Relaxed structures from a DFT study of Re on La's site in La2O3 (P-3m1)

They can include metastable forms and reference structures, such as a clean host or a free molecule. Learned potentials proposed many of the starting structures, and made any amorphous part.

A periodic cell (La23O36Re, charge +2, atomic moments summing to 1.9 μB), relaxed in r2SCAN with forces of up to 0.20 eV/Å left:
60
Lattice="7.8705 0 -6.1266 -3.9353 6.8161 -6.1266 3.9353 6.8161 6.1266" pbc="T T T"
O 5.926 5.665 -8.38
O 1.863 5.795 -8.293
La 3.846 4.634 -7.69
La 5.83 7.85 -7.59
La 1.907 8.056 -7.538
O 3.934 9.098 -7.187
O 2.117 3.437 -6.168
O 4.093 6.477 -6.076
O 7.859 6.51 -6.102
O -0.208 6.979 -6.123
O 6.112 10.569 -6.069
O 7.883 0.588 -6.028
O 6.332 3.184 -6.049
Re 7.867 2.27 -4.897
La 4.014 2.25 -4.663
La 3.934 9.086 -4.652
La 7.901 9.219 -4.656
La 2.069 5.595 -4.642
La 6.009 5.63 -4.637
La -1.978 5.768 -4.643
La -0.11 9.013 -4.6
La 5.898 12.613 -4.603
O -0.006 4.583 -4.128
O 4.065 4.496 -3.972
O 1.982 7.914 -4.014
O 5.929 7.988 -4.03
O 3.907 11.365 -4.018
O 7.854 11.495 -3.971
O 6.39 1.454 -3.867
O 7.916 3.961 -3.876
O -2.405 8.157 -3.843
O 0.008 2.268 -2.44
O 3.942 2.248 -2.275
O 9.827 5.706 -2.268
O 2.014 5.581 -2.206
O 6.066 5.714 -2.182
O 7.929 9.162 -2.226
O 1.875 12.503 -2.211
O -0.035 8.942 -2.149
O 3.943 9.081 -2.093
La 1.938 1.163 -1.631
La -0.01 4.484 -1.611
La 4.082 4.573 -1.572
La 1.991 7.846 -1.554
La 5.988 8.017 -1.571
La 9.892 7.99 -1.615
La -0.03 11.234 -1.562
La 3.846 11.387 -1.555
La 7.999 4.552 -1.423
O 3.891 6.66 -0.031
O 8.148 6.926 0.011
O 1.874 10.325 -0.049
O 1.487 3.042 0.098
O 5.52 3.44 0.054
La 3.944 9.091 1.364
La 1.906 5.643 1.473
La 5.78 5.626 1.484
O 1.947 7.925 1.994
O 5.947 7.934 1.988
O 3.824 4.455 2.164

A periodic cell (La23O36Re, charge +1, atomic moments summing to 1 μB), relaxed in r2SCAN with forces of up to 0.23 eV/Å left:
60
Lattice="7.8705 0 -6.1266 -3.9353 6.8161 -6.1266 3.9353 6.8161 6.1266" pbc="T T T"
O 5.908 5.732 -8.395
O 1.93 5.858 -8.363
O 3.903 9.07 -8.353
La 3.912 4.571 -7.666
La 5.867 7.937 -7.62
La 1.994 8.011 -7.527
O 5.606 3.712 -6.237
O 5.874 10.197 -6.244
O 2.062 3.485 -6.102
O -0.044 6.808 -6.062
O 7.79 6.777 -6.055
O 3.979 6.881 -6.127
O 2.07 10.188 -6.142
La -2.002 5.599 -4.682
La 4.059 2.359 -4.602
La 5.872 5.71 -4.623
La -0.012 9.021 -4.597
La 3.955 9.113 -4.562
La 7.888 9.071 -4.605
La 6.006 12.641 -4.643
La 1.937 5.624 -4.522
Re 8.21 2.474 -4.319
O 6.459 1.517 -4.17
O 7.795 4.343 -4.059
O -2.216 7.964 -4.092
O 7.829 11.342 -3.974
O 4.021 11.404 -4
O -0.02 4.51 -3.942
O 1.983 7.914 -3.93
O 5.895 7.977 -3.915
O 3.944 4.594 -3.833
O 9.778 5.674 -2.3
O -0.026 8.968 -2.252
O 0.013 2.251 -2.179
O 7.914 9.063 -2.194
O 2 12.494 -2.246
O 3.952 2.289 -2.084
O 5.997 5.699 -2.111
O 3.947 9.128 -2.116
O 1.941 5.592 -1.99
La -0.017 11.323 -1.589
La 3.967 11.42 -1.559
La 1.921 1.091 -1.492
La 7.944 4.489 -1.478
La 4.048 4.611 -1.472
La 1.986 7.935 -1.493
La 9.879 7.929 -1.485
La 5.949 8.001 -1.498
La -0.136 4.5 -1.448
O -0.033 13.267 -0.22
O 3.991 6.831 -0.027
O 1.913 10.231 -0.02
O 8.06 6.933 0.103
O 1.582 3.171 0.397
La 1.964 5.681 1.478
La 5.972 5.721 1.5
La 3.979 9.073 1.508
O 3.958 4.509 2.008
O 2.006 7.931 2.117
O 5.984 7.995 2.15

A periodic cell (La23O36Re, charge +4), relaxed in r2SCAN with forces of up to 0.33 eV/Å left:
60
Lattice="7.8705 0 -6.1266 -3.9353 6.8161 -6.1266 3.9353 6.8161 6.1266" pbc="T T T"
O 3.981 9.116 -8.534
O 5.951 5.757 -8.449
O 1.898 5.787 -8.333
La 3.942 4.586 -7.725
La 5.949 7.872 -7.477
La 1.946 7.972 -7.483
O 5.586 3.527 -6.34
O 4.032 6.861 -6.181
O 2.073 3.446 -6.132
O 7.784 6.677 -6.114
O 0.026 6.971 -6.065
O 2.071 10.138 -6.149
O 5.822 10.223 -6.129
O 7.924 0.925 -5.766
La 3.934 2.394 -4.752
O 7.932 3.675 -4.732
La -1.867 5.604 -4.692
La 5.899 5.651 -4.682
La 7.898 9.092 -4.658
La 1.991 5.667 -4.573
La 0.071 9.117 -4.623
La 3.958 9.069 -4.526
La 5.799 12.48 -4.537
Re 7.924 1.982 -4.272
O 7.848 11.479 -4.16
O 6.248 1.338 -3.963
O 0.006 4.538 -4.016
O 3.969 4.604 -3.966
O 5.922 7.912 -4.001
O 2.013 7.939 -3.913
O -2.213 8.136 -3.939
O 3.908 11.371 -3.89
O 4.114 2.235 -2.344
O 6.166 5.61 -2.306
O 7.869 9.101 -2.305
O 0.005 2.271 -2.238
O 9.816 5.634 -2.23
O 1.962 5.647 -2.139
O -0.023 9.01 -2.126
O 3.983 9.06 -2.071
O 1.894 12.598 -1.977
La 4.038 4.529 -1.557
La 5.973 7.92 -1.596
La 9.817 8.031 -1.628
La 2.091 1.321 -1.55
La -0.028 4.521 -1.527
La 1.998 7.894 -1.513
La -0.004 11.241 -1.527
La 3.913 11.361 -1.473
La 7.942 4.598 -1.255
O 2.489 3.397 -0.109
O 8.006 6.774 0.027
O 1.973 10.277 0.019
O 3.973 6.661 0.087
La 2.136 5.645 1.427
La 3.969 9.074 1.456
La 5.883 5.761 1.635
O 1.982 7.9 2.062
O 5.96 8.012 2.127
O 4.007 4.522 2.266

A periodic cell (La23O36Re, charge +1, atomic moments summing to 1 μB), relaxed in r2SCAN with forces of up to 0.25 eV/Å left:
60
Lattice="7.8705 0 -6.1266 -3.9353 6.8161 -6.1266 3.9353 6.8161 6.1266" pbc="T T T"
O 1.911 5.781 -8.396
O 5.963 5.761 -8.439
O 3.971 9.163 -8.379
La 3.95 4.6 -7.731
La 5.842 7.944 -7.62
La 2.018 8.014 -7.643
O 5.639 3.631 -6.367
O 3.946 6.893 -6.275
O 2.036 3.475 -6.159
O 5.857 10.175 -6.157
O 0.034 6.918 -6.063
O 2.037 10.163 -6.147
O 7.924 6.608 -6.029
O 7.898 0.475 -5.744
La 3.914 2.364 -4.698
La 6.024 5.531 -4.655
La -1.927 5.707 -4.667
La 1.973 5.692 -4.624
La 7.904 9.029 -4.648
La 0.075 9.116 -4.643
La 3.983 9.072 -4.582
La 5.889 12.559 -4.61
Re 7.911 1.903 -4.34
O 7.952 3.892 -4.216
O 6.073 1.367 -4.118
O -2.071 8.143 -4.068
O 7.865 11.38 -4.131
O -0.006 4.539 -4.019
O 3.978 4.614 -3.995
O 5.936 7.87 -4.017
O 3.933 11.385 -3.954
O 2.028 7.962 -3.928
O 4.011 2.259 -2.288
O 6.11 5.637 -2.254
O 7.882 9.087 -2.265
O 0.009 2.287 -2.194
O 1.956 5.674 -2.212
O 9.875 5.678 -2.104
O 0.004 9.014 -2.123
O 4 9.081 -2.136
O 1.94 12.581 -2.016
La 4 4.566 -1.557
La 5.974 7.914 -1.576
La 2.032 1.291 -1.464
La -0.006 4.537 -1.498
La 2.021 7.904 -1.512
La 9.85 8.038 -1.509
La 0.034 11.248 -1.494
La 3.948 11.372 -1.512
La 7.942 4.52 -1.395
O 2.416 3.523 -0.13
O 3.989 6.712 0.01
O 7.916 6.875 0.037
O 1.988 10.196 -0.042
La 2.016 5.551 1.503
La 3.935 9.078 1.493
La 5.902 5.751 1.589
O 1.995 7.883 2.136
O 5.919 8.003 2.163
O 4.008 4.528 2.276

A periodic cell (La47O72Re, charge +1, atomic moments summing to 1 μB), relaxed in r2SCAN:
120
Lattice="-11.8058 -6.8161 0 0 -13.6322 0 -7.8705 0 12.2532" pbc="T T T"
O -9.847 -10.237 0.01
O -5.9 -10.225 0.03
O -5.899 -3.401 0.021
O -1.951 -3.417 0.003
O -11.798 -13.837 0.086
O -3.897 -13.557 0.079
O -7.907 -6.76 0.087
O -11.801 -19.97 0.427
La -9.845 -14.908 1.477
La -5.896 -14.748 1.514
La -11.806 -11.406 1.508
La -7.905 -11.389 1.515
La -3.98 -11.304 1.489
La -1.928 -8.105 1.485
La -9.825 -7.94 1.511
La -5.915 -7.944 1.516
La -3.905 -4.56 1.501
La -7.821 -4.491 1.48
La -1.977 -1.112 1.51
Re -11.796 -18.571 1.853
O -11.797 -16.573 1.998
O -9.855 -12.57 2.146
O -1.827 -12.299 2.084
O -11.808 -9.085 2.093
O -1.961 -5.763 2.129
O -9.966 -5.499 2.088
O -3.91 -2.261 2.146
O -7.837 -15.885 2.214
O -5.918 -12.478 2.176
O -7.895 -9.095 2.16
O -3.952 -9.059 2.213
O -5.874 -5.676 2.166
O -11.791 -18.166 3.947
O -13.675 -14.844 3.896
O -9.905 -14.836 3.892
O -11.817 -11.352 3.927
O -3.906 -11.374 3.948
O -13.782 -7.893 3.888
O -9.829 -7.911 3.891
O -7.883 -4.568 3.93
O -3.911 -4.54 3.937
O -5.892 -14.755 3.964
O -7.9 -11.384 3.963
O -5.92 -7.957 3.969
La -7.865 -15.916 4.623
La -13.778 -12.544 4.573
La -9.865 -12.54 4.586
La -5.893 -12.484 4.612
La -11.811 -9.067 4.587
La -7.883 -9.106 4.611
La -3.923 -9.077 4.621
La -5.893 -5.676 4.598
La -3.93 -2.267 4.607
La -13.748 -19.296 4.665
La -11.781 -15.96 4.694
La -9.833 -5.677 4.66
O -15.682 -13.644 6.041
O -13.692 -17.063 6.114
O -11.783 -13.629 6.124
O -13.797 -10.157 6.097
O -9.87 -10.192 6.088
O -5.898 -10.241 6.099
O -15.722 -6.809 6.142
O -11.8 -6.788 6.061
O -7.905 -6.804 6.128
O -9.84 -3.443 6.109
O -5.924 -3.41 6.104
O -7.913 -13.689 6.157
La -15.735 -18.188 7.639
La -13.733 -14.742 7.647
La -7.871 -11.358 7.646
La -15.75 -11.338 7.616
La -11.809 -11.337 7.612
La -9.832 -7.962 7.637
La -5.907 -7.974 7.62
La -13.814 -7.947 7.645
La -7.865 -4.581 7.637
La -9.799 -14.713 7.712
La -11.787 -4.524 7.678
La -5.937 -1.109 7.687
O -15.706 -15.891 8.235
O -11.74 -15.872 8.333
O -13.795 -12.472 8.261
O -9.843 -12.46 8.324
O -5.907 -12.486 8.312
O -15.81 -9.074 8.324
O -11.831 -9.06 8.262
O -7.867 -9.105 8.277
O -13.741 -5.675 8.286
O -9.843 -5.68 8.304
O -5.88 -5.69 8.264
O -7.872 -2.317 8.355
O -15.711 -18.192 10.038
O -17.725 -14.769 10.028
O -11.84 -11.36 10.035
O -9.809 -7.947 10.046
O -13.693 -14.723 10.082
O -15.751 -11.348 10.085
O -7.865 -11.344 10.094
O -13.865 -7.925 10.086
O -7.86 -4.62 10.121
O -11.793 -4.52 10.111
O -9.753 -14.69 10.236
O -17.788 -7.888 10.229
La -15.71 -15.886 10.71
La -17.663 -12.548 10.733
La -13.772 -12.464 10.725
La -11.834 -9.059 10.718
La -13.764 -5.671 10.741
La -17.687 -19.19 10.822
La -11.764 -15.876 10.773
La -9.863 -12.354 10.823
La -15.786 -9.077 10.763
La -7.871 -9.1 10.78
La -9.873 -5.727 10.754
La -7.868 -2.396 10.754
O -17.357 -16.896 12.122
O -10.158 -10.067 12.11
O -15.764 -13.658 12.239
O -11.807 -6.832 12.207
